{"formula": "NaFe₂O₃", "sg": "No. 5", "xc": "r2SCAN+U", "largest site-resolved magnetic moment [μ_B]": 3.88, "magnetic polarization J [T]": 0.00}
{"formula": "Li₂PbO₃", "sg": "No. 15", "xc": "HSE06", "theoretical smallest direct gap [eV]": 2.48}
{"formula": "LiIrTe2", "sg": "P-3m1", "xc": "r2SCAN", "volume per atom [Å³ per atom]": 22.0}
{"formula": "Sr₂PbO₄", "sg": "No. 55", "xc": "DD-r2SCANH with spin-orbit coupling", "theoretical band gap Eg [eV]": 3.45, "observed": "optical gap 1.75 eV (roughly, at room temperature, by diffuse reflectance, on a powder)"}
{"formula": "Sb2O3", "sg": "Fd-3m", "xc": "G0W0 with the Bethe-Salpeter equation (from r2SCAN)", "remark": "estimated for the indirect exciton, with the direct one at 4.72 eV", "theoretical Eg^opt (G0W0+BSE) [eV]": 4.48, "observed": "optical gap 4.0 eV (roughly, for indirect transitions, at an unstated temperature, by optical measurements)"}
{"formula": "CaAuGa", "sg": "Pnma", "xc": "r2SCAN", "ΔEf [eV atom⁻¹]": -0.77}
{"formula": "CePtIn2", "sg": "Cmcm", "xc": "PBE", "ΔEf [eV atom⁻¹]": -0.67}
{"formula": "half-Heusler VCoGe", "xc": "r2SCAN", "volume per atom [Å³ per atom]": 13.6}
{"formula": "Na₂LiTlF₆", "sg": "No. 148", "xc": "r2SCAN", "magnetic moment [μB per atom]": 0.00}
{"formula": "KCu₄Se₃", "sg": "No. 123", "xc": "rev-vdW-DF2", "calculated density [g/cm3]": 5.68, "ΔE vs. competing phases [meV atom⁻¹]": 15, "density of states at the Fermi energy [per eV per atom]": 0.37}
{"formula": "double perovskite Ca₂CrWO₆", "xc": "r2SCAN+U", "largest site-resolved magnetic moment [μ_B]": 2.36, "magnetic polarization J [T]": 0.00, "magnetic energy difference ΔE = E_other − EFM (lowest-energy other order) [meV per magnetic atom]": -32}
{"formula": "CsTl₄I₅", "sg": "No. 166", "xc": "PBE", "magnetic moment [μB per atom]": 0.00}
{"formula": "LiEuOTe", "sg": "No. 129", "xc": "r2SCAN", "remark": "the magnetic order is undecided", "magnetic moment [μB per atom]": 1.54}
{"formula": "CsFe₂F₇", "sg": "No. 26", "case": "transition: Néel", "xc": "r2SCAN linear response, mean field", "linear-response MFA antiferromagnetic transition temperature T_N [K]": 572}
{"formula": "AcCu3Tc4O12", "sg": "Im-3", "xc": "PBEsol, fully quasi-harmonic", "full-QHA αV/3 at 300 K (PBEsol) [ppm/K]": 8.1}
{"formula": "Ti2Pd3", "sg": "Cmcm", "xc": "PBE", "calculated density [g/cm3]": 8.76, "ΔE vs. competing phases [meV atom⁻¹]": -2, "crystal binding energy relative to isolated atoms [eV atom⁻¹]": 4.94, "density of states at the Fermi energy [per eV per atom]": 0.79}